Simulation summary

Within r2SCAN+rVV10, Cl6CrTc in R-3 is found to have a cell volume per atom of 21 Å^3/atom.

Li2Pt in P6_3/mmc was studied in DFT-r2SCAN, where its formation enthalpy equals -0.4 eV/atom.

Within r2SCAN with spin-orbit coupling, CaLu2O4 in Fd-3m is found to have a VBM spin splitting (r2SCAN) of 0.000 meV, a Rashba parameter at the VBM (r2SCAN) of 0.00 eV Å, a conduction-band-edge spin splitting calculated with r²SCAN of 0.000 meV, an α_R (CBM, r2SCAN) of 0.00 eV Å and a valley splitting energy at the top of the valence band with the r2SCAN meta-GGA of 0.000 meV.

Within DFT-HSE06, CoSbSe2S in Pnma is found to have a calculated direct band gap of 1.31 eV.

CsCr3Se3S2 in P21/m was studied in DFT-PBE, where its net magnetization equals 0.0 μ_B/atom.

As2Hg2O3 in I2_13 was studied in HSE06+D3, where its calculated VBM–CBM gap equals 0.0 eV.

Within DFT-PBE, hexagonal silver oxide is found to have a crystallographic density D_x of 8.73 g cm⁻³, an energy relative to competing phases of 126 meV per atom, a cohesive energy of 2.69 eV/atom and a DOS at E_F of 0.70 per eV per atom. When Ag2O (Pn-3m) is measured, the density is 7.1 g/cm³ (293 to 298 K) and the cohesive energy is 849.32 kJ/mol (enthalpy of atomisation at 298.15 K).

Within DFT-r2SCAN, BaPt(CN)4 in C2/m (no spin) is found to have a formation enthalpy of -0.2 eV/atom.

Within DFT-PBE, CsFeSe2 in Immm is found to have a formation enthalpy of -0.8 eV/atom.

Within DFT-r2SCAN, CaPt3B in P4mm is found to have a calculated VBM–CBM gap of 0.0 eV.

BiInS3 in Pnma was studied in r2SCAN+rVV10, where its crystallographic density D_x equals 5.84 g cm⁻³, its energy relative to competing phases equals -8 meV per atom and its cohesive energy equals 3.51 eV/atom.

Within DFT-r2SCAN, Be2CGa in P-3m1 is found to have a crystallographic density D_x of 4.11 g cm⁻³, an energy relative to competing phases of 337 meV per atom and a DOS at E_F of 0.17 per eV per atom.

Within r2SCAN+rVV10, CsHgO4PXe in C2 is found to have a cell volume per atom of 23 Å^3/atom.

Ba2O7Se2 in Pm was studied in r2SCANh, where its formation enthalpy equals -2.0 eV/atom.

As2CCa2Sc2 in I4/mmm was studied in r2SCAN+rVV10, where its crystallographic density D_x equals 3.79 g cm⁻³, its cohesive energy equals 5.07 eV/atom and its DOS at E_F equals 0.02 per eV per atom.

Within r2SCAN+rVV10, Mn2NZr in P4/nmm is found to have a net magnetization of 0.1 μ_B/atom.

Within r2SCAN+U, NaMn23O48 in Cmmm is found to have a crystallographic density D_x of 5.07 g cm⁻³, an energy relative to competing phases of 62 meV per atom and a DOS at E_F of 0.20 per eV per atom.

SOCl2 (thionyl chloride) in C2 was studied in r2SCAN+D4, where its formation enthalpy equals -0.5 eV/atom.

B2Li2Os3 in Pbam was studied in DFT-PBE, where its shear modulus G equals 95 GPa and its elastic modulus (E) equals 247 GPa.

NdPt2 in Fd-3m was studied in DFT-PBE, where its formation enthalpy equals -1.0 eV/atom. Experimentally, NdPt2 (Fd-3m) has a formation enthalpy of -293.8 kJ/mol (powder, direct synthesis calorimetry).

In2Po4Sr in Cccm was studied in DFT-HSE06, where its calculated VBM–CBM gap equals 1.0 eV.

Br2I2Nb in Cm was studied in r2SCAN+rVV10, where its formation enthalpy equals -0.8 eV/atom.

Within a learned potential, which relaxed it where DFT didn't, NiH2 (nickel dihydride) in I4/mmm is found to have a volume V from ML-potential-only geometry optimization of 6.39 Å^3/atom, a ΔE_f (MLIP-only relaxation) of 0.426 eV/atom and a MLIP E_hull (MLIP-relaxed structure) of 450 meV per atom.

Within DFT-r2SCAN, BeO3Pb in R-3c is found to have a cell volume per atom of 11 Å^3/atom.